QSGW with the vertex predicts that Cd5OS4 (I-4m2) has a quasiparticle band gap from QSGW including vertex corrections of 2.44 eV and a minimum direct band gap from QSGW with vertex corrections of 2.44 eV.

QSGW with the vertex gives trigonal As$_2$Hg (P$\bar{3}$m1) a quasiparticle band gap from QSGW including vertex corrections of 0.86 eV and a minimum direct band gap from QSGW with vertex corrections of 1.62 eV.

QSGW with the vertex gives LiZn$_2$AlSe$_4$ (#121) a quasiparticle band gap from QSGW including vertex corrections of 3.79 eV and a minimum direct band gap from QSGW with vertex corrections of 3.79 eV.

QSGW with the vertex predicts that monoclinic ScSe$_2$ (C2/m) has a quasiparticle band gap from QSGW including vertex corrections of 1.41 eV and a minimum direct band gap from QSGW with vertex corrections of 2.13 eV.

QSGW with the vertex predicts that wurtsalt N$_2$ZnZr (P3m1) has a quasiparticle band gap from QSGW including vertex corrections of 3.47 eV and a minimum direct band gap from QSGW with vertex corrections of 4.16 eV.

Experiment gives S3Sn2 (Pnma) a band gap of 1.14 eV (powder, optical measurement). QSGW with the vertex gives ottemannite S$_3$Sn$_2$ (Pnma) a quasiparticle band gap from QSGW including vertex corrections of 1.37 eV and a minimum direct band gap from QSGW with vertex corrections of 1.43 eV.

QSGW with the vertex gives trigonal InS$_3$Si (P$\bar{3}$1m) a quasiparticle band gap from QSGW including vertex corrections of 2.52 eV and a minimum direct band gap from QSGW with vertex corrections of 3.37 eV.

QSGW with the vertex gives trigonal CaIr$_2$P$_2$ (P3$_2$21) a quasiparticle band gap from QSGW including vertex corrections of 0.64 eV and a minimum direct band gap from QSGW with vertex corrections of 0.64 eV.

QSGW with the vertex gives Hg5I2 (C2/m) a quasiparticle band gap from QSGW including vertex corrections of 1.73 eV and a minimum direct band gap from QSGW with vertex corrections of 2.16 eV.

When As2Cd (I4122) is measured, the band gap is 1.0 eV (tetragonal). QSGW with the vertex gives tetragonal As$_2$Cd (I4$_1$22) a quasiparticle band gap from QSGW including vertex corrections of 0.90 eV and a minimum direct band gap from QSGW with vertex corrections of 1.43 eV.

QSGW with the vertex predicts that orthorhombic CN$_2$Pb (Pnma) has a quasiparticle band gap from QSGW including vertex corrections of 3.41 eV and a minimum direct band gap from QSGW with vertex corrections of 3.82 eV.

QSGW with the vertex gives sinoite (N$_2$OSi$_2$) a quasiparticle band gap from QSGW including vertex corrections of 8.16 eV and a minimum direct band gap from QSGW with vertex corrections of 8.16 eV.